HSE06 gives tetradymite-type Sb2SeTe2 a calculated energy gap of 0.20 eV. When Sb2SeTe2 (R-3m) is measured, the band gap is 0.34 eV (296 K, optical transmission).

r2SCAN+D3(BJ) predicts that Hf2Zr2Se7Te (space group Pm, #6) (uniaxial [100] strain of +0.75%) (remark: doubtful: the gap is so narrow that the bands may be crossed or inverted) has a calculated minimum vertical band gap of 0.152 eV.

PBEsol predicts that Y3Hg2Al7 (space group R-3m) has a D(E) averaged from about 0.4 eV below to about 0.4 eV above E_F of 0.356 states/eV per atom.

r2SCAN predicts that In2AsP (space group Pmn21, #31) has a theoretical density of 5.146 g/cm³ and an average nearest-neighbor distance of 2.578 Å.

Vashishta (force field) gives coesite (SiO2) (biaxially strained by +2% in the (100) plane) a strain energy E_s of 2.476 meV per atom and a mean biaxial stress (tension positive) of 1.613 GPa.

optB88-vdW predicts that CaZr4N5 (space group I4/m, #87) has a D(E) averaged from about 0.2 eV below to about 0.2 eV above E_F of 0.265 states/eV per atom.

r2SCAN gives TaAu5 (space group P4/mmm, #123) (uniaxial [100] strain of +0.75%) a D(E) averaged from about 0.2 eV below to about 0.2 eV above E_F of 0.419 states/eV per atom, a strain energy E_s of 0.292 meV per atom and a uniaxial normal stress (compression negative) of 0.819 GPa.

r2SCAN predicts that FeBi3O7 (space group C2221, #20) (remark: not the ground state) has a net magnetic moment μ of 0.29 μB/atom.

r2SCAN predicts that Zr3Ga3Al2 (space group Pmmm, #47) (biaxially strained by -0.75% in the (100) plane) has a D(E) averaged from about 0.2 eV below to about 0.2 eV above E_F of 0.456 states/eV per atom, a strain energy E_s of 1.238 meV per atom and a mean biaxial stress (tension positive) of -1.425 GPa.

evGW0@r2SCAN predicts that BaSrTi2Sn4O12 (space group I4mm, #107) (biaxially strained by -2% in the (001) plane) has a calculated energy gap of 2.81 eV.

r2SCAN predicts that Ru5Rh (space group C2/m, #12) (ε_biax = +2.4% in the (001) plane, all other strains zero) (remark: doubtful) has a strain energy E_s of 35.26 meV per atom.

r2SCAN predicts that Zr4CdC2As (space group P-6m2, #187) has a formation energy from the elements of -0.91 eV per atom.

PBEsol gives Li2AgTaSeS3 (space group Cc, #9) a formation energy from the elements of -0.76 eV per atom.

PET-OMat-S+D3(BJ) (machine-learned potential) predicts that CsKSn2As2 (space group P3m1, #156) has an atomic volume of 33.2 Å³ per atom.

r2SCAN predicts that Ni4Zn5 (space group I4/mmm) has a calculated energy gap of 0.00 eV.

HSE06 predicts that Na2InBiI6 (space group R3, #146) (ε_biax = +1% in the (0001) plane, all other strains zero) has a calculated minimum vertical band gap of 2.327 eV, a harmonic mean of the directional hole effective masses of 0.463 m_e, a strain energy E_s of 0.598 meV per atom and a mean biaxial stress (tension positive) of 0.262 GPa.

HSE06 predicts that Cu2HgTiS4 (space group I-42m) has a lattice parameter a of 5.515 Å, a c of 10.73 Å, a theoretical density of 5.125 g/cm³, an average nearest-neighbor distance of 2.324 Å, a minimum distance from Hg to its nearest neighbors of 2.554 Å and a longest Hg bond length in the first coordination shell of 2.554 Å.

OFR2 predicts that SrCa3Pt2Pd (space group R3m, #160) (R3m-ordered, unlike-pair fraction 25%) (remark: doubtful: it includes the strain energy of another functional's geometry) has a configurational energy relative to the ordered R3m structure containing 50% unlike pairs of 6.820 meV per atom.

LDA gives C14H12Cl6Si2 (space group P-1, #2) (biaxially strained by +1.5% in the (001) plane) a calculated energy gap of 4.10 eV.

HSE06 gives Ca2SeF2 (space group P-3m1) (on the lattice of Ca2SF2) a calculated minimum vertical band gap of 4.012 eV, a shear modulus (VRH average) of 42.48 GPa, an isotropic Young's modulus in the Voigt–Reuss–Hill (VRH) scheme of 108.7 GPa, an elastic stiffness c11 of 122.4 GPa, an elastic stiffness c12 of 50.09 GPa and an elastic stiffness c13 of 62.70 GPa.

HSE06 predicts that Sc4PdAu2Ga (space group R-3m) has a calculated energy gap of 0.00 eV.

LDA gives Hf2VS2Se4 (space group P-3m1) (-0.8% uniaxial strain along [0001]) a calculated energy gap of 0.00 eV.

SevenNet-0 (machine-learned potential) gives Ag9Zn (space group P4/m, #83) a shear modulus (VRH average) of 14.12 GPa, an isotropic Young's modulus in the Voigt–Reuss–Hill (VRH) scheme of 40.22 GPa, an elastic stiffness c11 of 105.0 GPa, an elastic stiffness c12 of 78.61 GPa, an elastic stiffness c13 of 81.91 GPa and an elastic stiffness c33 of 98.41 GPa.

PBEsol predicts that HfGa2-type TiAl2 has a D(E) averaged from about 0.4 eV below to about 0.4 eV above E_F of 0.457 states/eV per atom.

r2SCAN predicts that Cd2Zn2TeS3 (space group Cm) has a harmonic mean of the directional hole effective masses of 0.313 m_e.

vdW-DF-cx predicts that Mg2HgZnS4 (space group I-42m) (remark: doubtful: it includes the strain energy of another functional's geometry) has a formation energy from the elements of -1.18 eV per atom.

HSE06 gives Cr2Au5Si (space group Pbam, #55) (remark: not the ground state; doubtful: it includes the strain energy of another functional's geometry) a formation energy from the elements of -0.03 eV per atom.

HSE06 predicts that Cd2Pb2Sb3P (space group C2, #5) (constrained to the Cd2Ge2Sb3P lattice) has a calculated energy gap of 0.00 eV.

MACE-MPA-0 (machine-learned potential) predicts that La3Zn2Sn2 (space group Immm, #71) (remark: without LO-TO splitting) has a maximum zone-center phonon frequency (no LO-TO splitting) of 206 cm⁻¹.

PET-MAD-S 1.6 (machine-learned potential) predicts that BeTl2GeTe4 (space group Fmm2, #42) has a formation energy from the elements of -0.30 eV per atom.

PBEsol gives ScAlBr6 (space group Fm-3m, #225) (constrained to the ScGaBr6 lattice) (remark: doubtful) a harmonic mean of the directional hole effective masses of 1.011 m_e.

OFR2 predicts that ZrMn2Pd9 (space group P4/mmm) (+2.4% uniaxial strain along [100]) has a net magnetic moment μ of 0.72 μB/atom.